According to r²SCAN+rVV10, K5HfTe3Cl3 (space group P21/m) has a net moment of 0.0 μB/atom. According to DD-RSH-CAM with spin-orbit coupling, MoO3·H2O (space group P2_1) has a computed band gap of 4.3 eV. According to r²SCAN+D4, GaTeCl (space group P1) has a volume of 30 Å³/atom. Experiment gives GaTeCl (Pnnm) a volume of 28.80 Å³/atom (diffraction). At the PBEsol level, RhCuAl2 (space group P4/mmm) shows a phonon-limited resistivity at 300 K along the best direction of 8.65 μΩ cm, a ratio of the highest to the lowest resistivity by direction of 1.33, a phonon-limited resistivity at 77 K by Ziman's formula of 1.84 μΩ cm, a rise of the phonon-limited resistivity with temperature at 300 K of 0.36 % per K, a Drude lifetime of the electrons at 300 K of 12.8 fs and a plasma energy in PBEsol of 6.08 eV. According to r2SCAN, Lu2ZrO2I4 (space group P3m1) has an electrons' least distance to the next band, among the states near their edge of 0.96 eV, a holes' least distance to the next band, among the states near their edge of 3.00 eV and a mean hole mass within the layers in r2SCAN of 0.42 mₑ. According to r2SCAN, RbPt4Ge3 (space group P4/mmm) has a net moment of 0.0 μB/atom. According to LDA, InGaN2 (space group Pna2_1) has an energy of formation of -0.4 eV/atom. At the r2SCAN level, NaVMoO6 (space group P3) shows an energy above competing phases of 31 meV/atom. At the r2SCAN level, Rb2BiH (space group Pnma) shows a computed Kane energy of the transition across the least direct gap of 1.81 eV and a computed height of the onset of absorption above the band gap of 0.10 eV. At the r2SCAN level, TlSnIF2 (space group Cm) shows a net moment of 0.0 μB/atom. At the r²SCAN+D3 level, CaAlTeBr3 (space group P3m1) shows a density of 3.72 g/cm³ and an energy above competing phases of 68 meV/atom. According to r²SCAN+U, Cr2TeO6 (space group P4_2/mnm) has a holes' least distance to the next band, among the states near their edge of 0.00 eV, a hole mass in the lightest direction of 3.79 mₑ, a hole mass in the heaviest direction of 20.66 mₑ, a holes' distance to the next band at their edge of 0.09 eV, a distance from the electrons' edge to the other spin's of 0.00 eV and a distance from the holes' edge to the other spin's of 0.00 eV. At the r2SCAN level, MgSc2O4 (space group Fd-3m) shows a density of 3.54 g/cm³, an energy above competing phases of 45 meV/atom and a cohesive energy of 6.58 eV/atom. According to r2SCAN, TbCuS2 (space group P2_1/c) has a lattice thermal conductivity in its best direction at 300 K by the Boltzmann equation in r2SCAN of 2.32 W/(m K), a free path beyond which half of the heat is carried at 300 K by the Boltzmann equation in r2SCAN of 39.5 nm, a mean lattice thermal conductivity with one isotope of each element at 300 K by the Boltzmann equation in r2SCAN of 2.06 W/(m K) and a share of the heat-carrying phonons' scattering that is by four-phonon collisions at 300 K by the Boltzmann equation in r2SCAN of 16 %. At the DD-r²SCANH with spin-orbit coupling level, ZnGa3TiN5 (space group C222_1) shows a computed band gap of 4.2 eV. According to PBEsol, HfTiOs2 (space group Fm-3m) has a phonon-limited resistivity at 300 K of 5 μΩ cm.